Simulation summary

* GeIn2O2 in C2/m, monoclinic: DFT-r2SCAN average volume per atom 19 Å3/atom
* MnSb2Zn in P2_1/c, monoclinic: r2SCAN+rVV10 formation energy per atom 0.0 eV/atom
* O6WZn3 in C2, monoclinic: DFT-r2SCAN formation energy per atom -1.9 eV/atom
* ScMn2Ga2 in I4/mmm: DFT-r2SCAN average volume per atom 17 Å3/atom
* In3P2 in R-3m, rhombohedral: r2SCAN+rVV10 formation energy per atom -0.2 eV/atom
* BiLiPo2 in R-3m, rhombohedral: r2SCAN+rVV10 net magnetization 0.0 Bohr magnetons per atom
* BNi2Pd6 in Pmmm, orthorhombic: DFT-r2SCAN crystallographic density Dx 10.62 g/cm³, energy above the convex hull of competing phases 52 meV per atom, cohesive energy Ec 4.56 eV/atom, N(EF) 0.66 per eV per atom
* FeSiTa in Pnma, orthorhombic: DFT-r2SCAN average volume per atom 14 Å3/atom
* MoO6Zr2 in P2_1/c, monoclinic: DFT-r2SCAN (remark: the magnetic order is undecided) net magnetization 0.2 Bohr magnetons per atom
* Be2B6O11 in P-1: DFT-HSE06 computed min. direct gap 9.36 eV
* O3Sr5 in I4/mmm, tetragonal: DFT-r2SCAN formation energy per atom -2.1 eV/atom
* Co3AsP in P1: r2SCAN+rVV10 average volume per atom 12 Å3/atom
* iron thiogermanate in P-42m, tetragonal: r2SCAN+rVV10 maximum local magnetic moment 3.09 μB, saturation magnetisation μ_0M_s 0.00 T, energetic preference for ferromagnetism over the lowest-lying alternative ordering -229 meV per magnetic atom; vs measured: Fe2GeS4 (phase not stated): ordered moment = 3.98 μB (for Fe, 4.2 K, Fe I site)
* B2CO6Sb in P2_1/c, monoclinic: r2SCAN+rVV10 average volume per atom 16 Å3/atom
* BiLi3O4 in P4_2/mnm, tetragonal: DFT-r2SCAN energy required to liberate one O2 molecule 1.76 eV per molecule, weight fraction released as O2 in the first step 5.4 %
* MoOCl2 in C2/m: r2SCAN+rVV10 computed VBM–CBM gap 0.0 eV
* paramelaconite (Cu4O3): DFT-r2SCAN average volume per atom 12 Å3/atom; vs measured: volume = 12.09 Å³/atom (diffraction)
* AuCuGeSe3 in Cc, monoclinic: r2SCAN+rVV10 formation energy per atom -0.2 eV/atom
* NbO4Zr in P-42_1m, tetragonal: DFT-r2SCAN rigidity modulus 94 GPa, elastic modulus 248 GPa
* Al2BInS6 in P3_1, trigonal: DFT-r2SCAN formation energy per atom -0.9 eV/atom
* Ni2In2O5 in P-3m1: r2SCAN+U crystallographic density Dx 6.68 g/cm³, energy above the convex hull of competing phases 205 meV per atom
* Sr2MnOS3 in P-1: DFT-r2SCAN average volume per atom 22 Å3/atom
* Mg3OSn in Pm-3m, cubic, start: HSE06: G0W0 from HSE06 with spin-orbit coupling classification margin from one-shot GW 0.52 eV, E_inv (G0W0, negative for inverted bands) -0.52 eV, persistent inversion energy in the single-shot GW approximation -0.52 eV
* La2Sb3V5 in Amm2, orthorhombic: r2SCAN+rVV10 (remark: the magnetic order is undecided) maximum local magnetic moment 1.99 μB, saturation magnetisation μ_0M_s 0.05 T, magnitude of the spin polarization at the Fermi level 9 %, energetic preference for ferromagnetism over the lowest-lying alternative ordering -2 meV per magnetic atom